revTPSS run on spinel Cr2CdS4 (space group Fd-3m) (remark: doubtful: it includes the strain energy of another functional's geometry) finished: enthalpy of formation = -0.71 eV atom⁻¹
MACE-MPA-0 (machine-learned potential) run on Fe2GaSi (space group P-6m2) finished: bulk modulus = 137 GPa
MACE-MPA-0 (machine-learned potential) run on Cu3Co3FeW (space group P-4m2) finished: min. optical phonon freq. at Γ (imag. as negative) = 99.20 cm⁻¹
MACE-MPA-0 (machine-learned potential) run on Ge3SiO8 (space group Cmmm) finished: volume per atom = 9.3 Å^3/atom
PBEsol run on NbTiSr2O6 (space group P4/mmm), biaxially strained by +1% in the (001) plane finished: unit-cell parameter a = 4.003 Å, lattice parameter c = 7.876 Å, calculated density = 5.422 g/cm^3, mean NN distance = 2.130 Å, shortest bond length from O to its first coordination sphere = 1.956 Å, longest center-to-vertex distance in the O coordination polyhedron = 2.001 Å
PBE run on Cs5Cl3Br2 (space group Cmmm) finished: direction-averaged hole mass mh (harmonic mean) = 1.286 mₑ
MACE-MPA-0+D3(BJ) (machine-learned potential) run on ZrSe2 (space group P-3m1) finished: isotropic shear modulus μ (Hill approximation) = 23.36 GPa, Hill Young's modulus EH = 55.70 GPa, single-crystal elastic constant C11 = 107.7 GPa, single-crystal elastic constant C12 = 13.81 GPa, single-crystal elastic constant C13 = 4.63 GPa, single-crystal elastic constant C33 = 40.98 GPa
LDA run on ZnCdTe2 (space group P3m1), biaxially strained by +3% in the (0001) plane (remark: without LO-TO splitting) finished: highest optical phonon frequency at Γ = 180 cm⁻¹
rVV10 run on SnCdO2 (space group P4/nmm), at a pressure of 1.5 GPa finished: direction-averaged hole mass mh (harmonic mean) = 0.843 mₑ
PBEsol run on Ni2P (space group Pnma) finished: volume per atom = 10.8 Å^3/atom; vs measured: Ni2P (P-62m): volume 11.17 Å³/atom (diffraction)
PBEsol run on NiCu2Co (space group Cm) finished: electronic density of states near the Fermi level (within about 0.2 eV) = 0.916 states/eV per atom, Fermi-surface average of vF = 2.634 10⁵ m/s, spin polarisation of the electronic states near the Fermi level = -61.39 %, largest local spin magnetic moment μ_spin = 1.603 μ_B
r2SCAN run on GeSiO4 (space group P2_1/c), +0.75% [001] uniaxial strain finished: calculated bandgap energy = 3.86 eV
PBE run on Al2Ga (space group I4/mmm) (remark: doubtful) finished: electronic density of states near the Fermi level (within about 0.2 eV) = 0.358 states/eV per atom
PBEsol run on Hg3PbSeTe3 (space group P4/mmm), at a pressure of 1.5 GPa finished: volume per atom = 26.9 Å^3/atom
GLLB-SC run on B6N5P (space group R3), -3.6% biaxial strain in the (0001) plane finished: direction-averaged hole mass mh (harmonic mean) = 0.746 mₑ
GFN1-xTB (tight binding) run on In8P7As (space group R3) finished: min. optical phonon freq. at Γ (imag. as negative) = 35.31 cm⁻¹
PBEsol run on HfSiO4 (space group F-43m), biaxially strained by -2.4% in the (001) plane finished: average ε∞ = 2.238, static refractive index n(0) averaged over directions = 1.496, double refraction (ne − no) = 0.029; vs measured: unstrained HfSiO4 (phase not stated): electronic permittivity 3.8
PBE run on NiMn3N (space group P4/mmm) finished: electronic density of states near the Fermi level (within about 0.2 eV) = 0.831 states/eV per atom, spin polarisation of the electronic states near the Fermi level = 57.25 %, largest local spin magnetic moment μ_spin = 3.014 μ_B
PBEsol run on Y4As2Te3 (space group P-6m2) (remark: doubtful: the cell is unstable against strain in DFT) finished: single-crystal elastic constant C11 = 60.45 GPa, single-crystal elastic constant C12 = 82.77 GPa, single-crystal elastic constant C13 = 21.19 GPa, single-crystal elastic constant C33 = 98.20 GPa, single-crystal elastic constant C44 = 10.73 GPa
r2SCAN run on Hf2PbCaO6 (space group Amm2) finished: volume per atom = 13.5 Å^3/atom
HSE03 run on Cr2F5 (space group C2/c), spins ferromagnetic finished: largest local spin magnetic moment μ_spin = 3.751 μ_B; vs measured: Cr2F5 (C2/c): ordered moment 2.66 μB (for Cr, 2 K, neutron powder diffraction)
r2SCAN+rVV10+SOC run on SnWSe4 (space group P3m1) (remark: doubtful: it includes the strain energy of another functional's geometry) finished: enthalpy of formation = -0.25 eV atom⁻¹
PW91 run on Sb2PCl (space group P3m1), at a pressure of 1.5 GPa (remark: doubtful) finished: electronic density of states near the Fermi level (within about 0.4 eV) = 0.339 states/eV per atom
PBE run on Pt2CoFe (space group F-43m) finished: volume per atom = 14.2 Å^3/atom